Computed values

Cr₅Te₆Se₂ in C2/m, no. 12
functional: DFT-PBEsol
theoretical density: 6.561 g cm⁻³
average nearest-neighbour interatomic distance: 2.572 Å
lattice constant a: 11.92 Å
b lattice parameter: 7.628 Å
lattice parameter c: 8.760 Å
lattice angle β of the conventional cell: 131.2 degrees

CsRb₂MnO₄ in I4̄2m, no. 121
functional: DFT-HSE06
formation energy from the elements: -1.53 eV/atom

TiCo₂RuSi₅ in P3m1, no. 156
functional: DFT-r2SCAN
D(E) averaged from about 0.2 eV below to about 0.2 eV above EF: 0.419 states/eV per atom

C₄N₅S₃ in P1̄, no. 2, -1% strain applied along the [010] axis
functional: r2SCAN+D3(BJ)
average volume per atom: 13.5 Å3/atom
measured: unstrained C4N5S3 (P-1): volume 14.26 Å³/atom (293 K, diffraction)

Au2CdSiS3Te in Cm
functional: PBEsol+D3(BJ)
computed bandgap energy: 0.32 eV

Mg₂Ni₃Si Laves phase, -2% strain applied along the [0001] axis
functional: TM
D(E) averaged from about 0.2 eV below to about 0.2 eV above EF: 0.373 states/eV per atom
strain-induced change in total energy: 4.149 meV atom⁻¹
stress along the uniaxial loading direction (positive for tension): -5.005 GPa

Mn₂AgSnTe₄ in I4̄2m, no. 121
functional: DFT (LDA)
net magnetization: 0.00 μB per atom

PbZrO₃ in R3̄c, no. 167
functional: DFT-HSE06
formation energy from the elements: -2.57 eV/atom

Pd4Si in P4/nmm
functional: DFT-r2SCAN
D(E) averaged from about 0.2 eV below to about 0.2 eV above EF: 0.366 states/eV per atom

Tl₃AsSe₃ in R3m, no. 160, +2.25% [11̄00] uniaxial strain, lateral dimensions fixed
functional: DFT-PBEsol
strain-induced change in total energy: 0.906 meV atom⁻¹
stress along the uniaxial loading direction (positive for tension): 0.548 GPa

K2PuCl6 in C2/m
functional: PET-OMat-S (machine-learned potential)
formation energy from the elements: -2.09 eV/atom

4H-Ag, applied [11̄00]–[112̄0] shear of +1.5%
functional: BEEF-vdW
D(E) averaged from about 0.2 eV below to about 0.2 eV above EF: 0.283 states/eV per atom
average Fermi velocity: 13.93 10⁵ m/s
strain-induced change in total energy: 0.163 meV atom⁻¹
stress in shear: 0.252 GPa

TaNbPd₆ in P6̄m2, no. 187, +1% biaxial strain parallel to (112̄0)
functional: PET-MAD-S 1.6 (machine-learned potential)
average volume per atom: 15.5 Å3/atom

Co6In2SnSb in P-6m2
functional: DFT-PBEsol
average volume per atom: 15.1 Å3/atom

Au₂GaAsSe₄ in I4̄, no. 82
functional: DFT-HSE06
lattice constant a: 5.968 Å
lattice parameter c: 11.68 Å
theoretical density: 6.820 g cm⁻³
average nearest-neighbour interatomic distance: 2.503 Å

beta-TeO₃, applied [11̄00]–[112̄0] shear of +6.75%
functional: r2SCAN-L
computed minimum direct band gap: 1.640 eV